Task: estimate the DFT-LDA result for MgHg5S2Te4 (P3m1).
Answer: volume per atom 30.3 Å³ per atom

Task: estimate the hybrid DFT (HSE06) result for Pt5Al3 (Pbam).
Answer: volume per atom 14.5 Å³ per atom

Task: estimate the PET-OMat-S (machine-learned potential) result for MgY2Zn2Cd2 (P-1) (P-1 order with 29% unlike pairs).
Answer: volume per atom 22.6 Å³ per atom

When BiOF (P4/nmm) is measured, the volume is 14.66 Å³/atom (diffraction).
Q: What does r2SCAN+D3(BJ) give for BiOF (R-3m)?
A: The volume per atom is 15.3 Å³ per atom.

Task: estimate the DFT (PBEsol) result for MnFe3N4 (P-43m).
Answer: volume per atom 9.3 Å³ per atom

When LaNiO3 (R-3c) is measured, the volume is 11.25 Å³/atom (diffraction).
Q: What does DFT (PBEsol) give for LaNiO3 (Imma)?
A: The volume per atom is 10.9 Å³ per atom.

Task: estimate the DFT (PBEsol) result for Cu3AsS3Se (Cm).
Answer: volume per atom 18.7 Å³ per atom

Q: What does DFT (r2SCAN) give for Sr2InAg4Ga3 (P-4m2)?
A: The volume per atom is 22.7 Å³ per atom.

Task: estimate the DFT-LDA result for MgSc2Fe (P4/mmm).
Answer: volume per atom 18.1 Å³ per atom

Task: estimate the DFT (PBEsol) result for Y2TaNbO8 (P-1).
Answer: volume per atom 12.1 Å³ per atom

In the lab, FePt (P4/mmm) at ambient pressure shows a volume of 13.80 Å³/atom (diffraction).
Q: What does MEAM (force field) give for L10 FePt (at 2 GPa)?
A: The volume per atom is 13.2 Å³ per atom.

When ZrSi2 (Cmcm) at ambient pressure is measured, the volume is 16.71 Å³/atom (diffraction).
Q: What does SevenNet-l3i5 (machine-learned potential) give for ZrSi2 (Cmcm) (at 10 GPa)?
A: The volume per atom is 15.7 Å³ per atom.

Task: estimate the SevenNet-0 (machine-learned potential) result for Al2SSe2 (I41md).
Answer: volume per atom 27.9 Å³ per atom

Task: estimate the optPBE-vdW result for Hg3Zn2S5 (R3m) (+2% biaxial strain in the (11-20) plane).
Answer: volume per atom 25.0 Å³ per atom

Task: estimate the DFT (PBEsol) result for Ta2Ni3PdAu2 (C222).
Answer: volume per atom 14.1 Å³ per atom

Q: What does PET-OMat-S+D3(BJ) (machine-learned potential) give for SnSiN2 (Ima2)?
A: The volume per atom is 12.6 Å³ per atom.